tetragonal Pb2HfSnO6 (space group P4/mmm, No. 123) was studied in DFT (PBEsol) (remark: doubtful), where its hole mass (harmonic mean over directions) equals 1.732 m_e.
orthorhombic RbYCdN2 (space group P222, No. 16) ((100) plane strained biaxially by +2.4%) was studied in r2SCAN meta-GGA, where its theoretical smallest direct gap equals 0.558 eV.
rhombohedral InBP2 (space group R3m, No. 160) ((10-10) plane strained biaxially by -1.5%) was studied in PET-OMat-S (machine-learned potential), where its energy relative to the unstrained cell equals 4.809 meV/atom and its mean in-plane stress, positive in tension equals -2.822 GPa.
Within DFT (PBEsol), orthorhombic Ta3Nb3Ga2 (space group Pmm2, No. 25) (-1% [100] uniaxial strain) is found to have a longest distance from Nb to its first shell of neighbours of 3.177 Å and a mean transverse strain of 0.304 %.
Within PET-MAD-S 1.6 (machine-learned potential), rhombohedral Cd5S2SeTe2 (space group R3m, No. 160) (-0.75% [0001] uniaxial strain) is found to have a volume of 29.7 Å³/atom.
Within optB88-vdW, monoclinic BiInTa2Se8 (space group P2, No. 3) (at 1.5 GPa) is found to have a theoretical band gap of 0.00 eV.
Within AM05, tetragonal PbCuO2 (space group P4/mmm, No. 123) is found to have a density of states within about 0.2 eV of the Fermi level of 0.385 states/eV per atom and a mean Fermi velocity of 4.276 10⁵ m/s.
Within PET-OMat-S (machine-learned potential), orthorhombic YNiGe3 (space group Cmmm, No. 65) is found to have a volume of 18.2 Å³/atom.
Within DFT (PBE), tetragonal K3Re2OBr10 (space group I4/mmm, No. 139) is found to have a volume of 32.6 Å³/atom.
stannite Cu2ZnSiTe4 was studied in r2SCAN meta-GGA, where its volume equals 26.6 Å³/atom.
Within DFT (PBEsol), MoReTe4 (space group P-6m2) is found to have a magnetic moment of 0.09 μB/atom.
Within DFT (PBEsol), rhombohedral K4PBr (space group R-3m, No. 166) (fixed K4PCl cell) is found to have a bulk modulus of 14 GPa.
monoclinic Na3Y3Se5S (space group Cm, No. 8) (at 1 GPa) was studied in r2SCAN meta-GGA, where its lowest optical phonon at the zone centre (negative if imaginary) equals 86.78 cm⁻¹, its mean electronic relative permittivity equals 5.327 and its long-wavelength refractive index (mean over directions) equals 2.308.
rhombohedral In3Al4P3As4 (space group R3m, No. 160) (+1.6% [0001] uniaxial strain) was studied in DFT (PBEsol), where its energy relative to the unstrained cell equals 2.212 meV/atom and its uniaxial stress, positive in tension equals 1.861 GPa.
Within PET-OMat-S (machine-learned potential), rhombohedral Au5Sb (space group R32, No. 155) ((0001) plane strained biaxially by +1.6%) is found to have an energy relative to the unstrained cell of 1.981 meV/atom and a mean in-plane stress, positive in tension of 0.986 GPa.
Within DFT (PBEsol), monoclinic PtNiAl2 (space group P2_1, No. 4) is found to have a lattice constant a of 4.727 Å, a lattice constant b of 4.761 Å, a lattice constant c of 4.731 Å, a density of 9.599 g/cm³, a mean distance to the nearest neighbour of 2.457 Å and a β of the conventional cell of 90.44 °.
α-cristobalite silica (space group P4_32_12, No. 96) (at 2.5 GPa) was studied in DFT (PBEsol) (remark: doubtful), where its hole mass (harmonic mean over directions) equals 2.015 m_e.
Within SCAN, Hf4PtZn (space group C2/m) is found to have a theoretical band gap of 0.00 eV.
monoclinic Ga6P4SbAs (space group Pm, No. 6) ((001) plane strained biaxially by -1.2%) was studied in HSE06@PBE, where its theoretical band gap equals 1.16 eV.
Within vdW-DF-C09, monoclinic YPd3N2I2 (space group Cc, No. 9) (-4.5% (001) biaxial strain, out-of-plane dimension fixed) is found to have a density of states within about 0.4 eV of the Fermi level of 0.449 states/eV per atom.
In experiments on unstrained PdSe (P42/mbc), the volume is 19.50 Å³/atom (153 K, diffraction). Within MACE-MPA-0 (machine-learned potential), PdSe (space group P42/m) (+1% uniaxial strain along [100]) is found to have a volume of 21.0 Å³/atom.
Within r²SCANh, monoclinic La2NiSnO6 (space group P2_1/c, No. 14) (+1.5% (001) biaxial strain, out-of-plane dimension fixed) is found to have a magnetic moment of 0.20 μB/atom.
rhombohedral Hf4ZrN5 (space group R-3m, No. 166) (at 6 GPa) was studied in DFT (PBEsol), where its lattice constant a equals 3.163 Å, its lattice constant c equals 38.76 Å, its density equals 12.99 g/cm³ and its mean distance to the nearest neighbour equals 2.226 Å.
In5Ga3 (space group Pmmm) was studied in DFT (PBEsol), where its lattice constant a equals 3.286 Å, its lattice constant b equals 4.187 Å, its lattice constant c equals 13.20 Å, its density equals 7.164 g/cm³ and its mean distance to the nearest neighbour equals 3.113 Å.